DFT-r2SCAN run on B2 Ta1 in I4₁/amd, No. 141 finished: volume = 9.1 Å³/atom; vs experiment: B2 Ta1 (P6/mmm): volume 8.81 Å³/atom (diffraction)
DFT-PBEsol run on As2 Cd1 Cs2 Sr1 in P4̄m2, No. 115, neutral As_Cd, 48-atom cell finished: net spin moment of the cell = 0.997 μB, largest spin moment on one atom = 0.194 μB
PET-OMat-S (machine-learned potential) run on tetragonal Cu₃AsS₄, Fe_Cu (site 1 of 2), 1 in 12 finished: substitution energy = 0.14 eV
DFT-r2SCAN run on Ag1 As5 Ba8 in I4̄, No. 82 finished: lattice constant a = 10.06 Å, lattice constant c = 9.981 Å
DFT-HSE06 run on Ca1 Nb2 O6 in C2/m, No. 12 finished: energy of formation = -2.97 eV/atom; vs experiment: Ca1 Nb2 O6 (Pbcn): formation enthalpy -2664 kJ/mol (powder, 298.15 K)
DFT (LDA) run on B1 Ru1 in P6̄m2, No. 187 finished: density of states within about 0.4 eV of the Fermi level = 0.306 states/eV per atom
DFT-HSE06 run on ordered In₁.₅Ga₁.₅Se₄ in R3̄m, No. 166 finished: density of states within about 0.4 eV of the Fermi level = 0.245 states/eV per atom
optB86b-vdW run on As1 Ba3 Na3 Sb2 in P6̄2m, No. 189 finished: mean electron mass = 0.18 m_e
DFT (LDA) run on Ba1 In1 O6 Te1 in P312, No. 149, (112̄0) face, 5.5 Å film (remark: doubtful: it includes the strain energy of another functional's geometry) finished: surface energy = 1.02 J/m2
DFT-HSE06 run on CdI2-type HfSe₂, Te_Hf, 1 in 9 finished: calculated widest gap near the Fermi level = 1.421 eV, calculated gap between filled and empty levels = 1.421 eV; vs experiment: undoped HfSe2 (P-3m1): band gap 1.1 eV
DFT-PBEsol run on delta′-Ti₂N in I4₁/amd, No. 141, (1 0 1) face, 3.7 Å film finished: density of states within about 0.2 eV of the Fermi level = 1.341 states/eV per atom
rVV10 run on AlBNP in R3m, Cd substituting for Al, 1 in 13 finished: calculated widest gap near the Fermi level = 1.095 eV, calculated gap between filled and empty levels = 0.000 eV
HSE03 run on Mo2 S5 Te3 V2 in Cm, No. 8 finished: density of states within about 0.4 eV of the Fermi level = 0.371 states/eV per atom
DFT-PBEsol run on Cu1 La3 in Pnma, No. 62 finished: density of states within about 0.4 eV of the Fermi level = 1.288 states/eV per atom
MACE-MPA-0 (machine-learned potential) run on Mo1 O8 Sr4 W1 in Cmmm, No. 65 (remark: doubtful: the cell and its end members may not have kept one structure) finished: energy of mixing from Sr2MoO4 and Sr2WO4 in the I4/mmm structure = -35.07 meV/atom
DFT-PBEsol run on Rh10SiGe5 in Pm finished: volume = 13.7 Å³/atom